Simulation summary

formula, symmetry, case, method, remark, result, observed
Cd2HgSeTe2, P3m1, "(11-20) surface, 4.5 Å film", SCAN, -, electron affinity (EA) 3.8 eV, -
Al, -, "(0001) film, about 12 Å thick, with Fe for the outermost Al", DFT (PBEsol), -, magnetic moment 1.0 μ_B/atom, -
MgZn5O6, P3m1, "Cl substituting for O (site 2 of 6), 1 in 18", SevenNet-l3i5 (machine-learned potential), -, substitution energy E_sub 1.6 eV, -
TiHf2NbC4, C2/m, "(010) surface, 4.8 Å film", DFT (PBEsol), -, surface energy γ 3.9 J m⁻², -
monoclinic CoFeSi4, C2/m, "(100)-oriented surface, film 12.3 angstroms in thickness", r2SCAN meta-GGA, doubtful, workfunction 5.1 eV, -
hexagonal cadmium(II) telluride, -, "(10-10)-oriented surface, film 12.1 angstroms in thickness", DFT (PBE), -, ionization potential 5.3 eV, CdTe (F-43m): ionisation energy 5.78 eV
Ga3As2Sb, C2, "(100) surface, 6.2 Å film", PW91, -, electron affinity (EA) 4.6 eV, -
TiW2, Cmmm, "neutral W-on-Ti antisite, 36-atom cell", DFT (PBE), -, greatest distance moved by any host atom 0.022 Å, -
VS2, P-3m1, "Sb substituting for S, 25% Sb", DFT-LDA, -, density of electronic states g(E) within roughly 0.4 eV on either side of the Fermi level 0.703 states/eV per atom; total magnetic moment per cell 0.000 μ_B; maximum local spin moment 0.000 μ_B; spin polarisation of the electronic states near the Fermi level 7.07 %, -
GaAl2P3, P3m1, "(11-20) surface, 5.8 Å film", DFT-LDA, -, calculated bandgap energy 0.4 eV, -
rhombohedral NaH6TeO6F, R3, "neutral vacancy on the H sublattice (site 1 of 2), 30-site supercell", DFT (PBE), -, average outward displacement of the defect's nearest neighbors 0.177 Å; greatest distance moved by any host atom 0.177 Å, -
orthorhombic ordered Hf0.8Zr0.2N, Immm, "(010)-oriented surface, film 9.0 angstroms in thickness", r2SCAN meta-GGA, -, mean NN distance 2.180 Å; film thickness measured between the outermost atomic centers 6.935 Å; shortest interatomic distance 2.095 Å, -
tetragonal BiSrS2F, P4/nmm, "freestanding sheet, 1 layer thick", rev-vdW-DF2, -, calculated bandgap energy 0.8 eV, "bulk BiSrS2F (tetragonal layered, P4/nmm): band gap 1.07 eV (powder, optical absorption)"
HfPtSi, Pnma, "(110) surface, 8.3 Å film", r2SCAN meta-GGA, doubtful: it includes the strain energy of another functional's geometry, surface energy γ 2.3 J m⁻², -
cubic ordered InSb0.75P0.25, P-43m, -, DFT-LDA, -, cell volume per atom 31 Å³/atom, -
CuAl6, C2/m, -, DFT-LDA, -, density of electronic states g(E) within roughly 0.4 eV on either side of the Fermi level 0.387 states/eV per atom, -